Computed values

| compound | space group | system | method | remark | result | experiment |
|---|---|---|---|---|---|---|
| CrMoSi2C4 | P3m1 | - | r2SCAN | - | calculated band gap 0.0 eV | - |
| Co2B | I4/mcm, no. 140 | (001) plane strained biaxially by +1.2% | PBEsol | - | volume 8 Å³/atom | unstrained Co2B (I4/mcm): volume = 8.85 Å³/atom (diffraction) |
| Mn2Ir4GaAl | P4/mmm | - | MACE-MPA-0 (machine-learned potential) | without LO-TO splitting | highest zone-center phonon frequency 322 cm-1 | - |
| Y2CuAgO4 | P-6m2 | - | MACE-MPA-0 (machine-learned potential) | - | elastic constant C44 13.94 GPa; Poisson's ratio (Hill average) 0.359 | - |
| CuAlS2 | P42/m | - | SCAN | - | calculated smallest direct gap 3.427 eV | CuAlS2 (I-42d): band gap = 3.49 eV (300 K, optical) |
| VNb5Sn2 | P-4m2, no. 115 | (100) plane strained biaxially by -0.8% | PET-OMat-S (machine-learned potential) | - | energy relative to the unstrained cell 1.344 meV/atom; mean in-plane stress, positive in tension -1.311 GPa | - |
| Nb4Au | Fmmm, no. 69 | - | PBEsol | - | volume 17 Å³/atom | - |
| Zr2NiSi3 | P63/mmc | - | r2SCAN | - | volume 15 Å³/atom | - |
| Mg2Ga2S5 | P-3m1, no. 164 | (0001) plane strained biaxially by -2% | HSE06+D3 | - | calculated smallest direct gap 2.673 eV; energy relative to the unstrained cell 8.271 meV/atom; mean in-plane stress, positive in tension -3.302 GPa | - |
| Ti3Cr2N4 | C2/m, no. 12 | at 4 gigapascals | HSE06 | - | density of states within about 0.2 eV of the Fermi level 0.232 states/eV per atom | - |
| VFe2Sn3 | Cmmm, no. 65 | - | PET-OMat-S (machine-learned potential) | - | formation energy 0.0 eV/atom | - |
| La4Bi3Te | P2/c, no. 13 | - | r2SCAN+SOC | doubtful: it includes the strain energy of another functional's geometry | energy relative to the I4/mmm order 1.271 meV/atom | - |